DFT results

PET-MAD-S 1.6 (machine-learned potential) run on rutile germania (P4_2/mnm), P = 3 GPa finished: volume = 9.2 Å³ per atom [measured: GeO2 (P42/mnm) at ambient pressure: volume 9.26 Å³/atom (diffraction)]
DFT (r2SCAN) run on fluorite-type NbH2 (Fm-3m), +2.4% uniaxial strain along [001], other dimensions held finished: density of states within about 0.2 eV of the Fermi level = 0.333 states/eV per atom, mean Fermi velocity = 5.455 10⁵ m/s, Drude plasma energy (mean over directions) = 5.935 eV, Drude plasma energy (in the basal plane) = 5.823 eV, Drude plasma energy (along c) = 6.152 eV, resistivity times mean free path, ρλ (mean over directions) = 8.279 10⁻¹⁶ Ω m²